DFT results

orthorhombic MgGeO3 (Pbca) by hybrid DFT (HSE06) → ε(0) 7.7; vs experiment: static permittivity 6.8 (polycrystal, microwave dielectric measurement)
triclinic Sr22Nb10O47 (P1) by r2SCANh → ε(0) 14.9